DFT results

crystal, space group, system, functional, volume per atom [A^3/atom], measured
K2GeI6, I4/m, -, PBEsol+D3, 36.4, -
Mg3BN3, P4/mmm, +0.75% biaxial strain parallel to (100), WC, 11.0, unstrained Mg3BN3 (P63/mmc): volume = 12.46 Å³/atom (diffraction)
CaLaRh4Ge4, P4/mmm, -, HSE06, 18.1, -
KGeBiI6, P312, -, r2SCAN, 45.2, -
ordered Al2Te1.5S1.5, Cm, -, HSE06, 28.1, -
LaZn3Al, I4mm, -1.6% strain applied along the [110] axis, PBEsol, 19.1, -
Ge2SiN4, I-42d, -, PBEsol, 10.7, -
TiRhPtCu, Pmmm, pressurized to 6 GPa, r²SCAN+SOC, 13.4, -
Zn5In2S8, I-4m2, -1.6% strain applied along the [110] axis, PBEsol, 21.0, -
Ge2N2O, Cmc21, -2% strain applied along the [010] axis, PBEsol, 13.6, unstrained Ge2N2O (Cmc21): volume = 13.68 Å³/atom (diffraction)
YGeTaO6, P-31c, -, HSE06, 12.1, -
Ba2MgS2Br2, I4/mmm, +2.4% biaxial strain parallel to (001), HSE06, 30.3, -